DFT results

B3LYP gives Ga2AlB2P5 (space group Cm) a calculated direct gap Eg,dir of 1.991 eV. DFT-r2SCAN predicts that TlInTe2 (thallium indium ditelluride) (space group I-4m2, tetragonal) (in the unit cell of CsInTe2) has a calculated direct gap Eg,dir of 0.767 eV. QSGW gives LiGaS2 (lithium thiogallate) (space group I-42d, tetragonal) (in the unit cell of LiInS2) a calculated direct gap Eg,dir of 4.806 eV. Measurements on unstrained LiGaS2 (orthorhombic Pna21) find a band gap of 4.15 eV (single crystal, optical absorption). DFT-PBEsol predicts that AgAlS2 (silver aluminum sulfide) (space group P3m1, trigonal) has a calculated direct gap Eg,dir of 1.882 eV. Measurements on AgAlS2 (I-42d) find a band gap of 3.19 eV (single crystal, 300 K, thermoreflectance). DFT-HSE06 gives ordered Mg0.5Zn0.5SnSb2 (space group I-4, tetragonal) (under 4.5 GPa pressure) a calculated direct gap Eg,dir of 1.050 eV. DFT-PBEsol predicts that Cd6SeTe5 (space group R3, rhombohedral) has a calculated direct gap Eg,dir of 0.566 eV. HSE06+D3(BJ) predicts that ordered In0.75Ga0.25Se0.75S0.25 (space group Cm, monoclinic) (under 6 GPa pressure) has a calculated direct gap Eg,dir of 1.463 eV. DFT (LDA) predicts that CuGaSnSe4 (space group I-4, tetragonal) (in the unit cell of CuAlSnSe4) has a calculated direct gap Eg,dir of 0.349 eV. GW (G0W0@PBEsol) gives ScSb3Se6 (space group R3m, rhombohedral) a calculated direct gap Eg,dir of 0.566 eV. r2SCAN+rVV10 gives Ga4BAs5 (space group R3m, rhombohedral) a calculated direct gap Eg,dir of 0.227 eV. DFT-HSE06 gives 3C-SiC (space group F-43m) (+1% biaxial strain in the (111) plane, other dimensions held) a calculated direct gap Eg,dir of 5.689 eV. Experimentally, unstrained SiC (cubic, F-43m) has a smallest direct gap of 6.0 eV (300 K). HISS gives alpha-tellurium dioxide (space group P4_12_12, tetragonal) (-3% equibiaxial strain in (110), other strain components zero) a calculated direct gap Eg,dir of 4.763 eV. In the lab, unstrained TeO2 (alpha-TeO2 (paratellurite), P41212) shows a smallest direct gap of 3.79 eV (powder, diffuse reflectance spectroscopy). DFT-r2SCAN gives LaBiAl2O6 (space group R3, rhombohedral) (+3% equibiaxial strain in (0001)) a calculated direct gap Eg,dir of 3.798 eV. HSE12s predicts that SrZrSO6 (space group P312, trigonal) has a calculated direct gap Eg,dir of 4.360 eV. DFT (LDA) predicts that rocksalt strontium sulfide (+0.8% [111] uniaxial strain) has a calculated direct gap Eg,dir of 2.763 eV. As measured, unstrained SrS (NaCl structure, Fm-3m) has a smallest direct gap of 4.83 eV (2 K, at X). DD-r2SCANH gives Sr2Hf3S8 (space group C2/m, monoclinic) (under 4 GPa pressure) a calculated direct gap Eg,dir of 3.044 eV.